Calculations on Au2HgGeTe4 (space group I-42m) (+1% uniaxial strain along [100]) with HSE yield an elastic strain energy of 0.302 meV per atom and a tension-positive uniaxial stress of 0.315 GPa.
With r²SCAN, we obtain for K2MgSnSe4 (space group I-4) a hole effective mass mh* harmonically averaged over directions of 0.774 m0.
Calculations on zinc carbodiimide (space group #166) with DD-PBE0 yield a theoretical band gap of 3.77 eV. Experiment gives ZnCN2 (I-42d) a band gap of 4.32 eV (indirect gap).
With HSE, we obtain for Hf4Te3Se (space group #5) an E_f of -0.90 eV/atom.
With r²SCAN, we obtain for Pt4AlGa3Ge4 (space group P-43m) a unit-cell edge length a of 5.957 Å, a crystallographic density Dx of 10.27 g/cc and a mean distance to the closest neighbouring atom of 2.568 Å.
Calculations on the Pd-Au-Al compound Pd2AuAl (space group #123) with HSE yield a Debye temperature derived from elastic moduli of 272.0 K.
Calculations on the Pd-Cu compound PdCu (space group #166) with GGA-PBEsol yield a mean density of states in a window of roughly ±0.2 eV centred on EF of 0.482 states/eV per atom, a Fermi-surface average of vF of 6.227 10⁵ m/s, a ħω_p (directional average) of 6.694 eV, a ħω_p,ab of 7.055 eV, a c-axis Drude plasma frequency of 5.905 eV and a ρ0λ averaged over transport directions of 8.001 10⁻¹⁶ Ω m².
With rVV10, we obtain for AgGeSeS2 (space group #12) (remark: without LO-TO splitting) a highest Γ-point phonon frequency of 369 cm-1.